Calculations on CoPtNi2 in R-3m with GGA-PBE yield a formation energy of 0.01 eV/atom.

Calculations on ZrSiO4 in P2_1, no. 4 with SevenNet-l3i5 (machine-learned potential) yield a volume of 10.3 Å³/atom. When ZrSiO4 (I41/amd) is measured, the volume is 10.88 Å³/atom (diffraction).

With GGA-PBE, we obtain for FeAg in R-3m (+1.6% biaxial strain in the (10-10) plane, other dimensions held) a density of states within about 0.2 eV of the Fermi level of 0.930 states/eV per atom, a mean Fermi velocity of 3.769 10⁵ m/s, a spin polarisation near the Fermi level of -68.45 %, a largest spin moment on one atom of 2.863 μB, an energy relative to the unstrained cell of 6.066 meV/atom and a mean in-plane stress, positive in tension of 3.976 GPa.

Calculations on InB3N4 in P-6m2, no. 187 with MACE-MPA-0 (machine-learned potential) (remark: doubtful: it includes the strain energy of another functional's geometry) yield a formation energy of 0.95 eV/atom.

With LDA, we obtain for the barium aluminum hafnium oxide BaAl2HfO6 in Imm2, no. 44 a calculated band gap of 3.73 eV.

Calculations on the palladium rhenium selenide PdReSe4 in P3m1, no. 156 (at 0.5 GPa) with LDA (VWN) yield a net magnetic moment of 0.14 μB/atom.

With r²SCAN, we obtain for TiCoNi2Al2 in Amm2 (-0.8% uniaxial strain along [010]) a longest distance from Ti to its first shell of neighbours of 3.141 Å and a mean transverse strain of 0.266 %.

Calculations on an atomically thin sheet of BiSbSeTe2 with GGA-PBE yield a lattice constant a of 4.277 Å, a mean distance to the nearest neighbour of 3.033 Å and a height between the outermost atoms of 7.191 Å.

Calculations on GaNO4 in P3_221, no. 154 with SevenNet-l3i5 (machine-learned potential) yield a formation energy of -0.53 eV/atom.

Calculations on the Fe-Sn compound Fe13Sn3 in Pm-3m, no. 221 with GGA-PBEsol yield a volume of 12.5 Å³/atom.

With r²SCAN, we obtain for the Ti-Mo-Al compound Ti3MoAl8 in Amm2, no. 38 (+1.5% uniaxial strain along [100]) a longest distance from Ti to its first shell of neighbours of 3.042 Å and a mean transverse strain of -0.407 %.

Calculations on a sheet of NbS2 with GFN1-xTB (tight binding) yield a density of states within about 0.2 eV of the Fermi level of 1.478 states/eV per atom and a mean in-plane Young's modulus of the sheet of 49.05 N/m.

Calculations on the tantalum chromium nitride TaCrN2 in P4/mmm, no. 123 with r²SCAN yield a net magnetic moment of 0.74 μB/atom.

With GGA-PBE, we obtain for the zirconium molybdenum nitride ZrMoN2 in R-3m, no. 166 (+1.5% biaxial strain in the (10-10) plane, other dimensions held) a mean distance to the nearest neighbour of 2.240 Å, a shortest distance from Zr to its first shell of neighbours of 2.247 Å and a longest distance from Zr to its first shell of neighbours of 2.264 Å.

With GGA-PBE, we obtain for SnSiGe2 in P3m1 (+2.4% uniaxial strain along [11-20]) a volume of 26.3 Å³/atom.

Calculations on B2 TiFe (+1.2% biaxial strain in the (001) plane) with GGA-PBE yield a density of states within about 0.2 eV of the Fermi level of 0.300 states/eV per atom, a mean Fermi velocity of 4.387 10⁵ m/s, an energy relative to the unstrained cell of 5.022 meV/atom and a mean in-plane stress, positive in tension of 5.068 GPa.

With PBE+D3(BJ), we obtain for HfSeTe in P3m1 a volume of 26.5 Å³/atom.

With PBE+U, we obtain for the potassium zirconium vanadium oxide K4Zr3V2O12 in P-3m1, no. 164 a volume of 14.1 Å³/atom.

With GFN1-xTB (tight binding), we obtain for Ag3Cl2Br in Immm a lowest optical phonon at the zone centre (negative if imaginary) of 29.44 cm⁻¹.

Calculations on cubic perovskite CaMnO3 with GGA-PBEsol yield a largest spin moment on one atom of 2.173 μB. As measured, CaMnO3 (Pnma) has an ordered moment of 2.6 μB (for Mn).

Calculations on the sodium copper bromide NaCuBr2 in P4/mmm, no. 123 with PET-MAD-S 1.6 (machine-learned potential) yield a volume of 22.1 Å³/atom.

With GGA-PBE, we obtain for CSi2 in Imm2, no. 44 a calculated band gap of 0.00 eV.

With PET-OMAD-S (machine-learned potential), we obtain for the vanadium tin silicide V10Sn3Si3 in P-62m, no. 189 (-3.6% biaxial strain in the (10-10) plane) an energy relative to the unstrained cell of 25.73 meV/atom and a mean in-plane stress, positive in tension of -7.515 GPa.

With r2SCAN+rVV10, we obtain for PbSi3C2Ge2 in P3m1 a calculated band gap of 0.00 eV.